First-principles data

ordered MoSe1.5Te0.5 (P3m1), +1.6% biaxial strain in the (0001) plane, other dimensions held | PBE+D3(BJ) | lowest optical phonon frequency at Γ (imaginary shown as negative): 29.14 cm^-1
rhombohedral GeTe | r2SCAN | lowest optical phonon frequency at Γ (imaginary shown as negative): 105.5 cm^-1
ScYAl2O6 (P4/mmm) | MACE-MPA-0 (machine-learned potential) | lowest optical phonon frequency at Γ (imaginary shown as negative): -252.1 cm^-1
Cs2ThF6 (P-62m) | PBEsol | lowest optical phonon frequency at Γ (imaginary shown as negative): 38.00 cm^-1 | average ε_∞: 2.568 | long-wavelength index of refraction (isotropic average): 1.603 | birefringence Δn (n_e − n_o): 0.027; vs observed: Cs2ThF6 (phase not stated): refractive index 1.506 (at 589 nm, greatest principal value)
TiNbN2 (P321) | MACE-MPA-0 (machine-learned potential) | lowest optical phonon frequency at Γ (imaginary shown as negative): 145.4 cm^-1
ScGa2Al3N6 (Cm) | PET-MAD-S 1.6 (machine-learned potential) | lowest optical phonon frequency at Γ (imaginary shown as negative): 142.8 cm^-1
ordered Sn0.25Si0.25Ge0.5O2 (P2/m), +3.38% shear strain between [001] and [010] | PET-MAD-S 1.6 (machine-learned potential) | lowest optical phonon frequency at Γ (imaginary shown as negative): 149.0 cm^-1
ordered TiNCl0.5Br0.5 (Pmm2) | LDA | lowest optical phonon frequency at Γ (imaginary shown as negative): 81.06 cm^-1
chalcopyrite AgInSe2 (I-42d), +2% biaxial strain in the (001) plane, other dimensions held | PET-OMat-S (machine-learned potential) | lowest optical phonon frequency at Γ (imaginary shown as negative): 33.32 cm^-1
alpha-Li2O | PBEsol | lowest optical phonon frequency at Γ (imaginary shown as negative): 446.2 cm^-1 | average ε_∞: 2.931 | long-wavelength index of refraction (isotropic average): 1.712 | birefringence Δn (n_e − n_o): 0.000; vs observed: electronic permittivity 2.68 (infrared reflectivity), refractive index 1.64 (at 590 nm)
rhombohedral Sb (R-3m), -1.2% biaxial strain in the (0001) plane | PBE+D3 | lowest optical phonon frequency at Γ (imaginary shown as negative): 110.2 cm^-1
PbSiP2 (P3m1) | PBE+D3(BJ) | lowest optical phonon frequency at Γ (imaginary shown as negative): 56.78 cm^-1
Pb7SnS4Se4 (Cmmm) | PBEsol | lowest optical phonon frequency at Γ (imaginary shown as negative): -89.44 cm^-1
K2PbCdCl6 (P4/mmm) | SevenNet-l3i5 (machine-learned potential) | lowest optical phonon frequency at Γ (imaginary shown as negative): -49.81 cm^-1
Sc2InN3 (P-3m1) | PBEsol | lowest optical phonon frequency at Γ (imaginary shown as negative): 119.8 cm^-1 | average ε_∞: 9.510
ordered Hf0.5Zr0.5O2 (P-4m2) | PBEsol | lowest optical phonon frequency at Γ (imaginary shown as negative): 98.34 cm^-1 | average ε_∞: 5.365 | long-wavelength index of refraction (isotropic average): 2.316 | birefringence Δn (n_e − n_o): -0.115
hexagonal-diamond Ge (P63/mmc), -2.4% biaxial strain in the (10-10) plane | PBEsol (remark: doubtful: the k-mesh, or the interpolation on it, may be too coarse) | lowest optical phonon frequency at Γ (imaginary shown as negative): 43.00 cm^-1
CaTi2SnO6 (P4/mmm) | MACE-MPA-0 (machine-learned potential) | lowest optical phonon frequency at Γ (imaginary shown as negative): -177.7 cm^-1
ordered HgS0.5Se0.5 (P-4m2) | PBEsol | lowest optical phonon frequency at Γ (imaginary shown as negative): 19.00 cm^-1
LaFeSi (P4/nmm), -1.5% uniaxial strain along [001] | SevenNet-0 (machine-learned potential) | lowest optical phonon frequency at Γ (imaginary shown as negative): 71.79 cm^-1
Ti3Ta3Al2C4 (P3m1) | SevenNet-l3i5 (machine-learned potential) | lowest optical phonon frequency at Γ (imaginary shown as negative): 39.62 cm^-1
rock-salt PbSe, -2% biaxial strain in the (001) plane | revTPSS | lowest optical phonon frequency at Γ (imaginary shown as negative): 52.59 cm^-1
PbCaNbSnO6 (F-43m) | SevenNet-0 (machine-learned potential) | lowest optical phonon frequency at Γ (imaginary shown as negative): -174.3 cm^-1
Sn3N4 (I-43d) | PBE | lowest optical phonon frequency at Γ (imaginary shown as negative): 76.18 cm^-1
Ti5C2N3 (R-3m) | GFN1-xTB (tight binding) | lowest optical phonon frequency at Γ (imaginary shown as negative): 97.22 cm^-1
GaAl2 (I4/mmm), at 5 GPa | PET-OMAD-S (machine-learned potential) | lowest optical phonon frequency at Γ (imaginary shown as negative): 99.57 cm^-1
TaZrCN (P3m1) | PBEsol | lowest optical phonon frequency at Γ (imaginary shown as negative): 105.4 cm^-1
antifluorite Mg2Pb | PET-OMAD-S (machine-learned potential) | lowest optical phonon frequency at Γ (imaginary shown as negative): 174.6 cm^-1
ordered Ga0.5Al0.5As0.5Sb0.5 (Pmm2), on the lattice of GaAlPSb | PBE | lowest optical phonon frequency at Γ (imaginary shown as negative): 62.49 cm^-1
ordered Mg0.5Zn0.5O (R-3m), -1.2% uniaxial strain along [0001] | PBE | lowest optical phonon frequency at Γ (imaginary shown as negative): 157.8 cm^-1 | average ε_∞: 4.053
tetragonal WSi2 (I4/mmm), -1.2% biaxial strain in the (001) plane | WC | lowest optical phonon frequency at Γ (imaginary shown as negative): 272.6 cm^-1
ordered NaTa0.5Nb0.5O3 (C2) | MACE-MPA-0 (machine-learned potential) | lowest optical phonon frequency at Γ (imaginary shown as negative): 29.83 cm^-1